According to BEEF-vdW, C$_{10}$H$_8$BI$_2$N$_2$ (space group P-1) has a frequency of the lowest Γ-point optical mode (negative values denote imaginary frequencies) of 22.94 cm-1.

At the DD-r²SCANH level, LiBaCa$_3$B$_3$N$_6$ (space group R-3m) shows a calculated electronic band gap of 4.74 eV.

At the rVV10 level, Si8H19AlCl2N2 (space group P21) (remark: doubtful) shows a conduction-band effective mass of 2.43 mₑ.

At the PET-OMat-S (machine-learned potential) level, RhNi6Au (space group P4/mmm) shows a V/N of 12.2 A^3/atom.

According to DFT-PBEsol, lead hafnate (space group Ima2) ([001]–[010] shear strain: +1.5%) has a conduction-band effective mass of 0.44 mₑ.

At the rVV10 level, C$_7$H$_5$IO$_2$ (space group P2$_1$) (external pressure of 3 GPa) shows a directionally averaged hole effective mass (harmonic mean) of 1.241 mₑ.

At the PET-OMAD-S (machine-learned potential) level, Zr$_2$MoSi$_2$ (space group P4/mbm) shows a ΔH$_f$ of -0.87 eV atom⁻¹.

According to PET-OMat-S (machine-learned potential), Zn3SiGe2C3S3 (space group P31c) has a G$_{VRH}$ of 71.48 GPa, a Young's modulus (Voigt–Reuss–Hill average) of 176.2 GPa, a highest Γ-point phonon frequency of the simulation cell of 669.0 cm-1, an energy per atom referenced to the P31m-ordered phase with 67% unlike pairs of 2.288 meV atom⁻¹, an isotropic Poisson ratio (VRH) of 0.233 and a longitudinal sound velocity v$_l$ (polycrystalline) of 6.688 km/s.

According to DFT-PBEsol, wurtzite cadmium(II) oxide (space group P6$_3$mc) has a volumetric mass density of 6.543 g/cm^3, a mean nearest-neighbor separation of 2.192 Å, a cell parameter a of 3.637 Å, a lattice constant c of 5.688 Å and a mean distance between the cadmium site and the 4 closest atoms of 2.198 Å. Experimentally, CdO (Fm-3m) has a density of 8 g/cm³.

At the PBEsol+U level, MgMnMo$_2$O$_8$ (space group P2) ((010)-plane biaxial strain: +1%, cell clamped out of plane) shows a net magnetization of 0.42 Bohr magnetons per atom.

At the DFT-PBEsol level, Cr$_2$TiTaN$_4$ (space group Cm) shows a mean distance between the tantalum site and the 6 closest atoms of 2.168 Å.

According to DFT-PBEsol, Co$_8$TiMn$_3$Ga$_4$ (space group Pm-3m) has a frequency of the lowest Γ-point optical mode (negative values denote imaginary frequencies) of 113.4 cm-1.

According to DFT (r2SCAN), Ti$_5$Ru$_3$ (space group P4/mmm) (+1.6% (100) biaxial strain) has a V/N of 15.3 A^3/atom.

According to r²SCAN+D3(BJ), InGa7Se5S3 (space group P3m1) has a calculated electronic band gap of 1.44 eV.

At the PET-OMat-S (machine-learned potential) level, HfNbGaC (space group P-6m2) (on the lattice of TiNbGaC) shows an elastic stiffness constant C$_{44}$ of 147.4 GPa, an isotropic Poisson ratio (VRH) of 0.263, a longitudinal sound velocity v$_l$ (polycrystalline) of 6.000 km/s, a transverse sound velocity v$_t$ of the polycrystalline aggregate of 3.405 km/s and an elastic Debye temperature θ$_D$ of 464.8 K.

At the TM level, Cu$_5$WSi$_4$ (space group P4/mmm) (remark: doubtful: it includes the strain energy of another functional's geometry) shows a ΔH$_f$ of 0.19 eV atom⁻¹.

According to rVV10, PdSnSe$_4$ (space group P2$_1$/c) has a bulk modulus K of 55 GPa.

According to DFT (r2SCAN), In$_6$N$_2$P$_3$Sb (space group Pm) (-0.5% (010) biaxial strain) has a V/N of 23.0 A^3/atom.

According to SevenNet-l3i5 (machine-learned potential), ordered GeS$_{0.2}$Se$_{0.6}$Te$_{0.2}$ (space group R3m) (R3m site ordering, fraction of unlike pairs = 29%) has a V/N of 24.5 A^3/atom.

According to DFT (r2SCAN), Hg$_4$SnSe$_2$Te$_3$ (space group R-3m) (remark: doubtful) has an electronic DOS in a window of about ±0.2 eV centered on the Fermi energy of 0.334 states/eV per atom.

At the rVV10 level, CH$_4$N$_2$Se (space group Pmc2$_1$) (with the lattice vectors of CH$_4$N$_2$S) (remark: doubtful: a control may not isolate what it is meant to, or may not be quite as described) shows a directionally averaged hole effective mass (harmonic mean) of 0.916 mₑ.

According to hybrid DFT (HSE06), Cs$_2$GeTe$_2$ (space group Ibam) has a volumetric mass density of 4.165 g/cm^3, a mean nearest-neighbor separation of 3.320 Å, a cell parameter a of 8.034 Å, a lattice constant b of 15.54 Å, a lattice constant c of 7.584 Å and a mean distance between the germanium site and the 4 closest atoms of 2.924 Å.

At the rVV10 level, Y$_4$SeS$_2$ (space group R-3m) shows a frequency of the lowest Γ-point optical mode (negative values denote imaginary frequencies) of 66.41 cm-1.

At the vdW-DF-cx level, PdSBr (space group C2/m) (+3% (001) biaxial strain) shows a calculated lowest direct bandgap of 0.839 eV.

According to DFT (r2SCAN), SrPd2In (space group Pmma) has an electronic DOS in a window of about ±0.2 eV centered on the Fermi energy of 0.378 states/eV per atom.

At the mBJ level, potassium aluminate (space group P6$_3$/mmc) shows a calculated lowest direct bandgap of 6.752 eV.

According to rev-vdW-DF2, Cu$_2$Ga$_2$S$_5$ (space group P6$_3$/mmc) has an electronic DOS in a window of about ±0.4 eV centered on the Fermi energy of 0.468 states/eV per atom.

According to HSE12s, Mn$_3$IrRhSe$_8$ (space group Cm) (external pressure of 1 GPa) (remark: not the ground state) has a calculated electronic band gap of 0.00 eV.

According to hybrid DFT (HSE06), Sr$_3$SiO (space group Imma) (-0.5% (100) biaxial strain) has a V/N of 25.4 A^3/atom. As measured, unstrained Sr3SiO (Pnma) has a volume of 25.54 Å³/atom (diffraction).

At the GW (G0W0@PBEsol) level, ScV2 (space group P6/mmm) shows an electronic DOS in a window of about ±0.2 eV centered on the Fermi energy of 0.953 states/eV per atom and a mean Fermi speed of 2.573 10⁵ m/s.

At the MACE-MPA-0 (machine-learned potential) level, Ca$_3$Al$_3$Sn$_2$VO$_{14}$ (space group P321) shows a V/N of 12.9 A^3/atom.

At the DFT (LDA) level, AuSi$_4$Sb$_2$ (space group C2/m) (+1% (001) biaxial strain) shows an electronic DOS in a window of about ±0.2 eV centered on the Fermi energy of 0.376 states/eV per atom, a strain-induced change in total energy of 2.166 meV atom⁻¹ and a mean biaxial stress (tension positive) of 1.583 GPa.